DFT results

Task: estimate the r2SCANh result for FeSrO4 (P21/c, monoclinic).
Answer: largest local moment 1.36 Bohr magnetons, saturation magnetization 0.00 T and FM stabilisation energy against the most favourable competing order -3 meV per magnetic atom

Q: What does r2SCAN give for Pt7Co5 (Cm, monoclinic)?
A: The largest local moment is 2.23 Bohr magnetons, the saturation magnetization is 0.89 T, the absolute value of the spin polarization at E_F is 42 % and the FM stabilisation energy against the most favourable competing order is 20 meV per magnetic atom.

Task: estimate the r2SCAN result for Ag8BeV7F48 (C2/m) (remark: the magnetic order is undecided).
Answer: largest local moment 0.33 Bohr magnetons, saturation magnetization 0.04 T, absolute value of the spin polarization at E_F 100 % and FM stabilisation energy against the most favourable competing order 1 meV per magnetic atom

Task: estimate the r2SCAN result for Ni3FeGe4 (Pm, monoclinic).
Answer: largest local moment 1.75 Bohr magnetons, saturation magnetization 0.00 T, absolute value of the spin polarization at E_F 0.00 % and FM stabilisation energy against the most favourable competing order -5 meV per magnetic atom

Q: What does r2SCAN+U give for Mn8ZnCa7Te8O48 (P312, trigonal) (remark: the magnetic order is undecided)?
A: The largest local moment is 2.61 Bohr magnetons, the saturation magnetization is 0.00 T and the FM stabilisation energy against the most favourable competing order is -1 meV per magnetic atom.

Task: estimate the r2SCAN result for InCo4Pa (F-43m, cubic).
Answer: largest local moment 1.34 Bohr magnetons, saturation magnetization 0.54 T and absolute value of the spin polarization at E_F 39 %

Task: estimate the HSE06 result for Al7InMn3SrTe16 (P1, triclinic).
Answer: largest local moment 4.53 Bohr magnetons and saturation magnetization 0.00 T

Q: What does r2SCAN give for Mg4MnTaN6 (Cm)?
A: The largest local moment is 1.57 Bohr magnetons, the saturation magnetization is 0.16 T and the FM stabilisation energy against the most favourable competing order is 2 meV per magnetic atom.

Task: estimate the r2SCAN result for SnGaNi4Mn2 (P4/mmm, tetragonal).
Answer: largest local moment 3.82 Bohr magnetons, saturation magnetization 1.09 T, absolute value of the spin polarization at E_F 30 % and FM stabilisation energy against the most favourable competing order 34 meV per magnetic atom

Q: What does r2SCAN give for W4Ba5O15 (P-3m1, trigonal) (remark: the magnetic order is undecided)?
A: The largest local moment is 0.06 Bohr magnetons, the saturation magnetization is 0.01 T, the absolute value of the spin polarization at E_F is 0.00 % and the FM stabilisation energy against the most favourable competing order is 0.0 meV per magnetic atom.

Q: What does r2SCAN+U give for Cu7NiO8 (P4/mmm)?
A: The largest local moment is 1.64 Bohr magnetons, the saturation magnetization is 0.00 T, the absolute value of the spin polarization at E_F is 0.00 % and the FM stabilisation energy against the most favourable competing order is -86 meV per magnetic atom.

Q: What does r2SCAN give for TiAl6NiO12 (R-3, rhombohedral)?
A: The largest local moment is 1.62 Bohr magnetons, the saturation magnetization is 0.00 T and the FM stabilisation energy against the most favourable competing order is -1 meV per magnetic atom.

Task: estimate the r2SCAN result for NbO2 (P21/c).
Answer: largest local moment 0.33 Bohr magnetons, saturation magnetization 0.00 T, absolute value of the spin polarization at E_F 0.00 % and FM stabilisation energy against the most favourable competing order -33.6 meV per magnetic atom

Q: What does r2SCAN give for VMgO2 (R-3m, rhombohedral)?
A: The largest local moment is 2.09 Bohr magnetons, the saturation magnetization is 0.00 T and the FM stabilisation energy against the most favourable competing order is -343 meV per magnetic atom.

Task: estimate the r2SCAN result for D03 Fe3Si.
Answer: largest local moment 2.65 Bohr magnetons, saturation magnetization 1.72 T, absolute value of the spin polarization at E_F 40 % and FM stabilisation energy against the most favourable competing order 80 meV per magnetic atom
Experimentally, it has an ordered moment of 1.2 μB (for Fe) and a saturation magnetisation of 1.24 T.

Q: What does r2SCAN+U give for Ni3Mn3V4O16 (C2221) (remark: the magnetic order is undecided)?
A: The largest local moment is 4.10 Bohr magnetons, the saturation magnetization is 0.44 T and the FM stabilisation energy against the most favourable competing order is -4 meV per magnetic atom.

Task: estimate the r2SCAN+rVV10 result for Bi2RuBa7 (Cmc21, orthorhombic) (remark: the magnetic order is undecided).
Answer: largest local moment 0.11 Bohr magnetons, saturation magnetization 0.05 T and absolute value of the spin polarization at E_F 26 %

Task: estimate the r2SCAN+U result for CeRhO3 (Pnma).
Answer: largest local moment 0.81 Bohr magnetons, saturation magnetization 0.19 T, absolute value of the spin polarization at E_F 99 % and FM stabilisation energy against the most favourable competing order 7 meV per magnetic atom

Q: What does r2SCAN give for MoBO3 (R-3c, rhombohedral)?
A: The largest local moment is 1.74 Bohr magnetons, the saturation magnetization is 0.00 T and the FM stabilisation energy against the most favourable competing order is -33 meV per magnetic atom.

Task: estimate the r2SCAN result for ReAg3O6 (R-3, rhombohedral).
Answer: largest local moment 0.29 Bohr magnetons, saturation magnetization 0.18 T, absolute value of the spin polarization at E_F 58 % and FM stabilisation energy against the most favourable competing order 20 meV per magnetic atom

Task: estimate the r2SCAN+rVV10 result for Ba5Sb3 (P63/mcm) (remark: the magnetic order is undecided).
Answer: largest local moment 0.06 Bohr magnetons and saturation magnetization 0.03 T

Task: estimate the HSE06 result for Ca7Ag24LiF48 (Cm, monoclinic) (remark: the magnetic order is undecided).
Answer: largest local moment 0.58 Bohr magnetons and saturation magnetization 0.04 T

Task: estimate the r2SCAN+U result for VSi2O6 (P-1, triclinic) (remark: the magnetic order is undecided).
Answer: largest local moment 0.77 Bohr magnetons, saturation magnetization 0.10 T and FM stabilisation energy against the most favourable competing order 0.0 meV per magnetic atom

Task: estimate the r2SCAN result for Sr2NiO4 (Pnma).
Answer: largest local moment 1.92 Bohr magnetons, saturation magnetization 0.00 T and FM stabilisation energy against the most favourable competing order -24 meV per magnetic atom

Q: What does r2SCAN give for AuPt7Cu6Ca2O24 (P-1, triclinic) (remark: the magnetic order is undecided)?
A: The largest local moment is 0.62 Bohr magnetons, the saturation magnetization is 0.14 T, the absolute value of the spin polarization at E_F is 30 % and the FM stabilisation energy against the most favourable competing order is 0.0 meV per magnetic atom.

Task: estimate the r2SCAN result for Cu6Mg4Ba2Si3 (R-3m, rhombohedral) (remark: the magnetic order is undecided).
Answer: largest local moment 0.04 Bohr magnetons, saturation magnetization 0.02 T and absolute value of the spin polarization at E_F 22 %

Task: estimate the r2SCAN result for Rh3Ni3O8 (P4332, cubic) (remark: the magnetic order is undecided).
Answer: largest local moment 1.62 Bohr magnetons, saturation magnetization 0.24 T and absolute value of the spin polarization at E_F 100 %

Task: estimate the PBEsol result for Cr8Mn (I4/mmm) (remark: the magnetic order is undecided).
Answer: largest local moment 0.55 Bohr magnetons, saturation magnetization 0.00 T, absolute value of the spin polarization at E_F 0.00 % and FM stabilisation energy against the most favourable competing order -3 meV per magnetic atom

Q: What does r2SCAN+U give for Mo7Ta16CrO48 (P-1, triclinic) (remark: the magnetic order is undecided)?
A: The largest local moment is 3.17 Bohr magnetons, the saturation magnetization is 0.08 T and the FM stabilisation energy against the most favourable competing order is -10 meV per magnetic atom.

Task: estimate the r2SCANh result for Mo7OsPr4Li4O32 (P1, triclinic) (remark: 4f moments left out; the magnetic order is undecided).
Answer: largest local moment 0.73 Bohr magnetons and saturation magnetization 0.04 T

Task: estimate the r2SCAN result for Ga3Tc2Si (P4mm, tetragonal) (remark: the magnetic order is undecided).
Answer: largest local moment 0.44 Bohr magnetons, saturation magnetization 0.09 T, absolute value of the spin polarization at E_F 51 % and FM stabilisation energy against the most favourable competing order 4 meV per magnetic atom

Q: What does r2SCAN give for TlBe4Cu4Ni (P4/nmm, tetragonal) (remark: the magnetic order is undecided)?
A: The largest local moment is 0.22 Bohr magnetons, the saturation magnetization is 0.02 T, the absolute value of the spin polarization at E_F is 1 % and the FM stabilisation energy against the most favourable competing order is 0.3 meV per magnetic atom.